Within DFT-PBEsol, MnCdTe2 (Cm) (ε_[010] = +1.5%, uniaxial) is found to have a volume of 31.5 Å^3/atom.

Within DFT-PBEsol, ThB12 (Fm-3m) (at 2.5 GPa) is found to have a volume of 8.2 Å^3/atom.

ordered GeS0.5Se0.5 (Pm) was studied in rVV10, where its volume equals 23.7 Å^3/atom.

Zn2SO4 (P2/c) (biaxial ε∥ = +0.75%, (001) plane) was studied in DFT (LDA), where its volume equals 13.4 Å^3/atom.

Within DFT (LDA), SnCdS2 (P4mm) (P = 2 GPa) is found to have a volume of 20.7 Å^3/atom.

Within EAM (force field), AgW (Pm-3m) is found to have a volume of 16.5 Å^3/atom.

Within PBE+D3(BJ), MoZrS4 (P-6m2) (ε_[0001] = -1.6%, uniaxial) is found to have a volume of 19.0 Å^3/atom.

Experimentally, ZnS (P63mc) has a volume of 19.81 Å³/atom (diffraction). Within DFT-PBE, wurtzite zinc(II) sulfide is found to have a volume of 20.2 Å^3/atom.

MnCr2Ag2O7 (P-42_1m) was studied in PBE+U, where its volume equals 15.5 Å^3/atom.

Bi2AlTlHf (P-4m2) was studied in DFT-PBE, where its volume equals 33.1 Å^3/atom.

PbSrCrBiSe6 (F-43m) was studied in SevenNet-l3i5 (machine-learned potential), where its volume equals 28.6 Å^3/atom.

Experiment gives GaN (P63mc) a volume of 11.52 Å³/atom (diffraction). GaN (P63/mmc) was studied in PBE+D3(BJ), where its volume equals 9.9 Å^3/atom.